{"compound": "HgIn2Se4", "space_group": "I-4", "measured": "a = 5.764, c = 11.8 Å", "method": "RPBE", "length of lattice vector a [angstrom]": 6.158, "lattice parameter c [angstrom]": 12.016}
{"compound": "rhombohedral GaF3", "measured": "band gap 9.8 eV", "method": "r2SCANh", "theoretical bandgap [eV]": 7.5}
{"compound": "antifluorite K2S", "method": "PBE0", "theoretical smallest valence-to-conduction band separation at the same k-point [eV]": 4.19}
{"compound": "BaNiF4", "space_group": "Cmc2_1", "method": "r2SCAN+D4, with HSE06's ε∞", "total (electronic + ionic) dielectric constant": 10}
{"compound": "TlInP2Se6", "space_group": "P-1", "measured": "volume 26.06 Å³/atom (175 K, diffraction)", "method": "PBE+D3", "remark": "D3 may have made this false", "cell volume per atom [Å³ per atom]": 26}
{"compound": "BiO(IO3)", "space_group": "Pca21", "method": "r2SCAN+D3", "formation energy [eV/atom]": -0.8}
{"compound": "chalcopyrite CdGeAs2", "space_group": "I-42d", "measured": "formation enthalpy -64.8 kJ/mol, or -0.168 eV/atom", "method": "SCAN", "formation energy [eV/atom]": -0.1}
{"compound": "rocksalt YbTe", "measured": "a = 6.36 Å", "method": "r²SCAN", "length of lattice vector a [angstrom]": 6.275}